crystal  symmetry  system  method  remark  result  experiment
orthorhombic MgZn$_{2}$O$_{3}$  Cmc2$_{1}$  ordered, space group Cmc21, 33% unlike pairs  PBEsol  -  energy per atom referenced to the Cmc21-ordered phase with 56% unlike pairs 2.839 meV atom⁻¹  -
monoclinic CoNi$_{2}$Cu  C2/m  biaxially strained by -1% in the (001) plane  PBEsol  -  total magnetic moment per atom 0.7 Bohr magnetons per atom  -
VOBr  -  sheet, strained +4% along both in-plane axes  revPBE  -  WF 5.3 eV  -
monoclinic Ag$_{5}$AuSn$_{2}$  Pm  -  PET-OMat-S (machine-learned potential)  -  lowest zone-centre optic mode frequency (negative when imaginary) 44.87 1/cm  -
orthorhombic CuZnInSb$_{2}$  Pmmm  pressure: 1.5 GPa  PBE  -  d$_{max}$ from In to its first coordination shell 3.110 Å; volume change -2.636 %  -
antifluorite Mg$_{2}$Pb  -  pressure: 4 GPa  MS2  -  mean density of states in a window of roughly ±0.2 eV centred on E$_{F}$ 0.081 states/eV per atom  -
monoclinic ordered W$_{0.5}$Mo$_{0.5}$Se$_{2}$  C2/m  -  optB88-vdW  -  calculated E$_{g}$^dir 1.236 eV  W0.5Mo0.5Se2 (alloy, P63/mmc): smallest direct gap = 1.6 eV (80 K, reflectance)
anatase HfO$_{2}$  -  -  PBEsol  -  atomic volume 14 Å3/atom  HfO2 (P21/c): volume = 11.53 Å³/atom (diffraction)
cubic K$_{2}$SnCl$_{6}$  Fm$\bar{3}$m  under uniaxial strain of -1.2% in the [110] direction  PW91  doubtful  orientationally averaged effective hole mass (harmonic average) 1.601 m_0  -
Bi$_{2}$Sb$_{2}$SeTe$_{5}$  -  sheet  HSE06+D3(BJ)  -  calculated E$_{g}$^dir 1.343 eV  -
orthorhombic InVO$_{2}$S$_{2}$  Cmmm  at the lattice parameters of InTaO$_{2}$S$_{2}$  LAK  -  calculated bandgap energy 0.0 eV  -
Sn2GeC  P-4m2  +1% biaxial strain in the (001) plane  r2SCAN  -  calculated bandgap energy 0.0 eV  -
rhombohedral Ga$_{2}$S$_{3}$  R$\bar{3}$c  -  MACE-MPA-0 (machine-learned potential)  -  atomic volume 19 Å3/atom  Ga2S3 (Cc): volume = 21.34 Å³/atom (294 K, diffraction)
rhombohedral Rb$_{2}$Co$_{3}$ZrF$_{12}$  R$\bar{3}$m  -  PBE+U  -  total magnetic moment per atom 0.2 Bohr magnetons per atom  -
ScAlN2  P4/mmm  -1.2% biaxial strain in the (100) plane  PBEsol  -  atomic volume 10 Å3/atom  -
cubic perovskite KNiF$_{3}$  Pm$\bar{3}$m  -  mBJ  -  total magnetic moment per atom 0.0 Bohr magnetons per atom  -
orthorhombic AgSbS$_{2}$  Pmmm  -  PBEsol  -  mean density of states in a window of roughly ±0.2 eV centred on E$_{F}$ 0.513 states/eV per atom; avg. Fermi velocity v$_{F}$ 5.486 10⁵ m/s  -
cubic TiGe  F$\bar{4}$3m  -  PET-OMat-S (machine-learned potential)  -  atomic volume 25 Å3/atom  -
cubic Si$_{4}$C$_{3}$Ge  P$\bar{4}$3m  -  LDA  -  E$_{f}$ 0.2 eV per atom  -
gamma-Ge$_{3}$N$_{4}$  Fd$\bar{3}$m  under uniaxial strain of +3% in the [001] direction  PET-OMAD-S (machine-learned potential)  -  atomic volume 10 Å3/atom  -
monoclinic Ge$_{4}$C  C2/m  -  GFN1-xTB (tight binding)  -  lowest zone-centre optic mode frequency (negative when imaginary) 47.02 1/cm  -
orthorhombic BaAu$_{2}$ZrSe$_{4}$  Imm2  -  LDA  -  mean density of states in a window of roughly ±0.2 eV centred on E$_{F}$ 0.199 states/eV per atom  -
orthorhombic MgZn$_{5}$O$_{6}$  C222  uniaxially strained by +3% along [001], zero transverse strain  r²SCAN+rVV10  -  conduction-band effective mass 0.21 m_0  -
alpha-AlH$_{3}$  -  under uniaxial strain of -2% in the [0001] direction  PET-OMAD-S (machine-learned potential)  -  atomic volume 8 Å3/atom  unstrained AlH3 (Pnnm): volume = 9.52 Å³/atom (293 K, diffraction)